* Na$_{2}$AlInSi$_{4}$O$_{12}$ in C2: PBE directionally averaged hole effective mass (harmonic mean) 2.721 m_e
* SiO$_{2}$ in Pccn, +2% biaxial strain parallel to (100): non-SCC DFTB (tight binding) volume per atom 13.3 A^3/atom [observed: unstrained SiO2 (P3221): volume 12.56 Å³/atom (diffraction)]
* ZnAl2O4 in Fd-3m, on the lattice of CdAl2O4: PBEsol (remark: without LO-TO splitting) highest-frequency Γ mode without LO–TO splitting 655 1/cm [observed: unstrained ZnAl2O4 (Fd-3m): highest zone-centre phonon 758 cm⁻¹ (single crystal, Raman)]
* TiSi7C8 in P3m1: LDA D$_{calc}$ 3.366 g/cm^3, mean nearest-neighbour distance 1.887 Å, a 3.086 Å, cell parameter along the c axis 20.37 Å, Ti-site bond length averaged over the 4 nearest neighbours 1.984 Å
* HfZrTi$_{2}$O$_{8}$ in Pm, +1.5% [100]/[010] shear strain: PBE mean nearest-neighbour distance 1.897 Å, d$_{min}$(O–first shell) 1.799 Å, longest center-to-vertex distance in the O coordination polyhedron 2.189 Å
* beta-HgS: r2SCAN mean nearest-neighbour distance 2.567 Å, a 5.929 Å, S-site bond length averaged over the 4 nearest neighbours 2.567 Å [observed: a = 5.84 Å (β, zincblende, 298 K)]
* MoV$_{3}$O$_{8}$ in Cm, external pressure of 3 GPa: r2SCAN DOS near E$_{F}$ (about ±0.4 eV) 0.365 states/eV per atom
* Cd3ZnSe4 in Pm, at 2 GPa: CHGNet 0.3.0 (machine-learned potential) (remark: without LO-TO splitting) highest-frequency Γ mode without LO–TO splitting 182 1/cm